Compound & Symmetry & System & Method & Remark & Result & observed \\
\hline
ordered Hf0.75Ti0.25Bi & Pmmn, no. 59 & two-dimensional crystal, 1 layer & HSE06+D3(BJ) & doubtful: it includes the strain energy of another functional's geometry & formation energy -0.01 eV/atom & - \\
Nb3CN2 & R32 & Sb substituting for Nb (site 1 of 2), 1 in 24 & HSE & - & density of states within about 0.4 eV of the Fermi level 0.280 states/eV per atom & - \\
Ba2Sr3Pd & Immm, no. 71 & - & GGA-PBEsol & - & density of states within about 0.2 eV of the Fermi level 0.989 states/eV per atom; shear modulus (Hill average) 8.94 GPa; Young's modulus (Hill average) 22.10 GPa; Poisson's ratio (Hill average) 0.237; longitudinal speed of sound in a polycrystal 2.622 km/s; transverse speed of sound in a polycrystal 1.540 km/s & - \\
PtPdAgGa & P4mm, no. 99 & neutral Pt-on-Pd antisite defect (Pt_Pd), 32-atom cell & r²SCAN+SOC & - & density of states within about 0.4 eV of the Fermi level 0.252 states/eV per atom & - \\
La2Pt3HfGe4 & C222, no. 21 & - & N12 & - & density of states within about 0.4 eV of the Fermi level 0.421 states/eV per atom & - \\
TaNiGe & Pnma, no. 62 & (001) facet, 7.1 Å film & r²SCAN & - & surface energy 2.55 J/m2 & - \\
Mg8Ag2In & Imm2 & Sn substituting for In, 1 in 4 & r²SCAN & - & lattice constant a 4.731 Å; lattice constant b 14.12 Å; lattice constant c 6.952 Å; mean distance from the doped site to its 9 nearest neighbours 3.006 Å; change in volume per atom 0.120 % & - \\
SrNiS2O & Cmcm, no. 63 & - & r²SCAN & - & mean distance from S to its 2 nearest neighbours 2.387 Å & - \\
HfZrRuCo & F-43m, no. 216 & (110) facet, 9.0 Å film & GGA-PBEsol & - & net magnetic moment 0.00 μB/atom & - \\
ordered Cd0.125Zn0.875S0.75Se0.25 & P1, no. 1 & Te incorporated on the Se sublattice (Te_Se) (next to 4 Zn), 1 in 4 & HSE & - & theoretical widest gap near the Fermi level 2.296 eV; theoretical gap between filled and empty levels 2.296 eV & - \\
LaYZnAl & F-43m, no. 216 & - & BLYP & - & density of states within about 0.4 eV of the Fermi level 0.815 states/eV per atom & - \\
SrCaPd2CuGe3 & P1, no. 1 & - & HSE & - & formation energy -0.65 eV/atom & - \\
Ru4Co5 & I4/mmm, no. 139 & - & MS1 & - & net magnetic moment 1.08 μB/atom & - \\
FeIr2Pt & - & (100) slab, about 8 Å thick, with Co for the outermost Fe & DFT-LDA & - & net magnetic moment 0.67 μB/atom & - \\
SrMgAu2Ga2 & P-3m1 & - & GGA-PBEsol & - & density of states within about 0.2 eV of the Fermi level 0.361 states/eV per atom; shear modulus (Hill average) 31.96 GPa; Young's modulus (Hill average) 83.15 GPa; elastic constant C11 149.2 GPa; elastic constant C12 73.64 GPa; elastic constant C13 32.33 GPa & - \\
ordered Ga0.5Al0.5As0.875Sb0.125 & Cm, no. 8 & neutral vacancy on the As sublattice (V_As) (site 3 of 7), 32-atom cell, from the pure elements & HSE & doubtful: it includes the strain energy of another functional's geometry & formation energy 4.14 eV & - \\
CaYRh4Ge4 & P4/mmm, no. 123 & Sc incorporated on the Y sublattice (Sc_Y), 1 in 4 & HSE & - & density of states within about 0.4 eV of the Fermi level 0.299 states/eV per atom & - \\
Tl2PtCl4Br2 & I4/mmm, no. 139 & (101) facet, 17.1 Å film & HSE & - & theoretical band gap 2.61 eV & - \\
ordered Hf1.5Zr0.5Pd & P4mm, no. 99 & - & HSE & - & theoretical band gap 0.00 eV & - \\
Ca2Au6Sb & - & (10-10) film, about 11 Å thick (on the ordered crystal's own axes) & HSE & - & density of states within about 0.2 eV of the Fermi level 0.280 states/eV per atom & - \\
SrPdRuGe2 & I-4m2, no. 119 & - & WC & - & density of states within about 0.4 eV of the Fermi level 0.419 states/eV per atom & - \\
VMoRu & P4/nmm, no. 129 & (100) facet, 7.5 Å film & BEEF-vdW & - & work function 4.08 eV & - \\
ZrNH & F-43m, no. 216 & (110) facet, 3.5 Å film & r²SCAN+SOC & - & theoretical smallest direct gap 3.308 eV & - \\
MnNi3S4 & P-43m & Sb substituting for Mn, 1 in 4 & r²SCAN+rVV10 & - & substitution energy 4.80 eV & - \\
YSi3 & I4/mmm, no. 139 & vanadium incorporated on the Y sublattice (site 2 of 2), 1 in 8 & r²SCAN+D3(BJ) & doubtful & net spin moment of the cell 2.45 μB & - \\
Na2WO4 & I41/amd & Ta substituting for W, 1 in 4 & HSE03 & - & theoretical widest gap near the Fermi level 5.293 eV; theoretical gap between filled and empty levels 0.323 eV; net spin moment of the cell 1 μB; largest spin moment on one atom 0.234 μB & - \\
L12 Pt3Pb & - & - & BEEF-vdW & - & volume 18.0 Å³/atom & volume 16.71 Å³/atom (diffraction) \\
Nb5Si3 & P63/mcm & As substituting for Si, 1 in 12 & r²SCAN & - & lattice constant a 7.545 Å; lattice constant c 5.270 Å; mean distance from the doped site to its 11 nearest neighbours 2.828 Å; change in volume per atom 0.269 % & - \\
CrMn2Al & P4/mmm, no. 123 & (110) facet, 8.0 Å film & r²SCAN & doubtful: it includes the strain energy of another functional's geometry & surface energy 1.51 J/m2 & - \\
Sc2Se2Te & Immm, no. 71 & Sb incorporated on the Te sublattice (Sb_Te), 1 in 9 & MS-PBEl & - & net spin moment of the cell 1 μB; largest spin moment on one atom 0.282 μB & - \\
MnAg3Se4 & I-42m, no. 121 & - & AM05 & - & density of states within about 0.2 eV of the Fermi level 0.579 states/eV per atom; spin polarisation near the Fermi level 55.54 %; largest spin moment on one atom 2.976 μB & - \\
CdCN2 & R-3m, no. 166 & (11-20) facet, 8.8 Å film & sX-LDA & doubtful: it includes the strain energy of another functional's geometry & surface energy 0.66 J/m2 & - \\